In3NP2 (P63mc); DFT (LDA) (remark: doubtful: it includes the strain energy of another functional's geometry); formation energy per atom: -0.05 eV/atom
LaSi2NbO8 (I-4m2); DFT-PBEsol; formation energy per atom: -2.85 eV/atom
rocksalt hafnium(IV) carbide, +1.5% uniaxial strain along [110], other dimensions held; DFT-PBEsol (remark: without LO-TO splitting); highest optical phonon frequency at Γ: 454 cm-1
C1 N2 Si1 (No. 31), +3% biaxial strain in the (001) plane; DD-r²SCANH; calculated band gap: 3.48 eV
C1 Hf2 N2 Nb2 (No. 44); DFT-PBEsol; θ_D from the mean sound velocity: 515.3 K
Ga1 Pt2 Sr1 Ti1 (No. 119); DFT-PBEsol; lowest optical phonon frequency at Γ (imaginary shown as negative): 95.40 cm-1
Cr1 Cu3 (No. 221); DFT-r2SCAN (remark: not the ground state; without LO-TO splitting); highest optical phonon frequency at Γ: 264 cm-1
F8 In2 Ta1 (No. 12); rVV10 (remark: without LO-TO splitting); highest optical phonon frequency at Γ: 674 cm-1
IrGe (Pnma); PET-OMat-S (machine-learned potential); formation energy per atom: -0.32 eV/atom [lab value: formation enthalpy = -66.2 kJ/mol, or -0.343 eV per atom (by direct synthesis calorimetry)]
Ir1 Li1 S1 Se1 (No. 160); MACE-MPA-0 (machine-learned potential); formation energy per atom: -0.49 eV/atom
Cd3 Mg2 S1 Se4 (No. 160); DFT-r2SCAN; D_calc: 4.494 g cm⁻³; mean nearest-neighbor separation: 2.582 Å; cell length a: 4.249 Å; lattice constant c: 52.03 Å; avg. NN distance at the Mg site (4 neighbors): 2.583 Å
Ag1 Ca1 Sb1 (No. 216); vdW-DF-cx; VRH shear modulus G: 27.65 GPa; Young's modulus (Voigt–Reuss–Hill average): 71.68 GPa; stiffness matrix element C11: 89.30 GPa; stiffness matrix element C12: 43.32 GPa; stiffness matrix element C44: 31.27 GPa
Mo1 N1 V1 (No. 74), on the lattice of TiMoN; DFT-PBEsol; electron-phonon resistivity at 300 K: 47.1 micro-ohm cm
Zr8Pt2AgAu (I4/mmm); SOGGA; formation energy per atom: -0.49 eV/atom
Be1 Mg2 Te5 Zn2 (No. 160), +2.4% uniaxial strain along [1-100]; DFT-r2SCAN; direction-averaged optical dielectric constant: 6.410; zero-frequency electronic refractive index (directional average): 2.532
Cd1 Mg3 Te4 (No. 215), at 2 GPa; DFT-r2SCAN; lowest optical phonon frequency at Γ (imaginary shown as negative): 39.15 cm-1; isotropic average of the lattice thermal conductivity tensor at 300 K: 5.763 W/m·K; isotropic average of the lattice thermal conductivity tensor at 300 K in the absence of isotopic disorder: 5.896 W/m·K
Ag2 S1 Se1 Sn1 Te1 (No. 9); optPBE-vdW; VRH shear modulus G: 10.22 GPa; Young's modulus (Voigt–Reuss–Hill average): 28.18 GPa; ω_max(Γ) of the simulation cell: 260.9 cm-1; mixing enthalpy with respect to Cmc21 Ag2SnSSe2 and Cmc21 Ag2SnSTe2: 1.230 meV per atom; Poisson's ratio from the Hill-averaged bulk and shear moduli: 0.379; speed of sound (longitudinal, polycrystalline): 3.127 km/s
Cu6InAl (P-6m2); PET-OMAD-S (machine-learned potential); incompressibility: 124 GPa
2H-MoTe2 (P63/mmc), -2% biaxial strain in the (0001) plane; rev-vdW-DF2; cell volume per atom: 24.8 Å^3/atom [lab value: unstrained MoTe2 (P63/mmc): volume = 24.96 Å³/atom (diffraction)]
Al1 Hf1 In1 Nb1 (No. 99); PET-OMat-S (machine-learned potential); VRH shear modulus G: 40.14 GPa; Young's modulus (Voigt–Reuss–Hill average): 108.3 GPa; stiffness matrix element C11: 237.4 GPa; stiffness matrix element C12: 47.60 GPa; stiffness matrix element C13: 84.66 GPa; stiffness matrix element C33: 172.8 GPa
Cd5ZnSeS3Te2 (Cm); DFT-HSE06; lowest optical phonon frequency at Γ (imaginary shown as negative): 35.65 cm-1
TaNi4 (I4/m); EAM (force field); VRH shear modulus G: 84.10 GPa; Young's modulus (Voigt–Reuss–Hill average): 222.3 GPa; stiffness matrix element C11: 294.3 GPa; stiffness matrix element C12: 141.5 GPa; stiffness matrix element C13: 178.0 GPa; stiffness matrix element C33: 293.1 GPa
B2 O6 Sn1 Ti1 (No. 148), +1.6% biaxial strain in the (11-20) plane, other dimensions held; DFT-PBEsol; strain energy: 4.705 meV per atom; average in-plane stress (σ_xx + σ_yy)/2 (tensile > 0): 4.111 GPa
Ta6NiPt3 (Amm2), -1.5% biaxial strain in the (100) plane; PET-OMat-S (machine-learned potential); lowest optical phonon frequency at Γ (imaginary shown as negative): 44.86 cm-1